Simulation summary

## TaSn$_{2}$ [Fddd, orthorhombic], (1 0 0) facet, 4.2 Å film
r2SCAN results
D(E) averaged from about 0.2 eV below to about 0.2 eV above E$_{F}$: 0.865 states/eV per atom

## Cs$_{2}$Cu$_{6}$S$_{2}$TeSe [Cm, monoclinic]
LDA results
remark: doubtful: it includes the strain energy of another functional's geometry
E$_{mix}$ (ref. CsCu$_{3}$SSe and CsCu$_{3}$STe, both P3m1): 2.840 meV per atom

## MnCo2CuN [P2/m], Cd substituting for Cu, 1 in 6
SevenNet-0 (machine-learned potential) results
substitution energy E$_{sub}$: -0.05 eV

## Co$_{5}$Ni$_{4}$Cu$_{3}$ [Cm, monoclinic]
EAM (force field) results
cell volume per atom: 11.3 Å3/atom

## Ti$_{3}$Mo$_{3}$Al$_{2}$ [R32, rhombohedral], (10-10) facet, 10.2 Å film
HSE06 results
electron work function: 3.93 eV

## SiGe [P4122], (001) surface, 12.5 Å film, hydrogen-capped
HISS results
theoretical minimum direct band gap: 1.911 eV

## Fe3Sn [Pm-3m], (111) surface, 6.5 Å film
PET-OMat-S (machine-learned potential) results
specific surface energy: 1.22 J m-2

## Li$_{4}$WO$_{5}$ [P-1, triclinic]
r²SCAN+rVV10 results
theoretical width of the largest electronic gap close to E$_{F}$: 3.978 eV
theoretical gap between the highest occupied and lowest unoccupied levels: 3.978 eV
measured: optical gap 4.12 eV (powder, absorption onset in UV-Vis diffuse reflectance)